Compound; Symmetry; Theory; Cell volume per atom [Å3/atom]; lab value
K2MgH4; I4/mmm; r2SCAN; 16; volume = 15.82 Å³/atom (diffraction)
TlAlTe2; I-42d; HSEsol; 33; -